Fe<sub>4</sub>RuCo<sub>4</sub>Ni [Pm]; PBEsol (remark: doubtful); magnetic moment per atom 1.84 μB/atom
scheelite-type UGeO<sub>4</sub>; PBEsol+SOC; magnetic moment per atom 0.28 μB/atom
LaCo<sub>2</sub>P<sub>2</sub> [P4/nmm]; r2SCAN+rVV10; magnetic moment per atom 0.17 μB/atom; vs measured: LaCo2P2 (I4/mmm): net moment 0.184 μB/atom (at 2 K, from Arrott plots of the magnetisation, on a single crystal)
BaSr<sub>2</sub>CrF<sub>8</sub> [P-1]; HSE06; magnetic moment per atom 0.33 μB/atom
(0001) V<sub>3</sub>Ru<sub>2</sub>Fe<sub>2</sub> surface [R-3m], 17.7 Å thick layer; r2SCAN (remark: doubtful); magnetic moment per atom 0.54 μB/atom
(11-20) Fe<sub>2</sub>CoNi<sub>4</sub> surface [R3m], 3.7 Å thick layer; r2SCAN; magnetic moment per atom 1.60 μB/atom
TaVRuAl [F-43m]; PBEsol+SOC; magnetic moment per atom 0.71 μB/atom
RbHoS<sub>2</sub> [R-3m]; TM (remark: not the ground state); magnetic moment per atom 1.00 μB/atom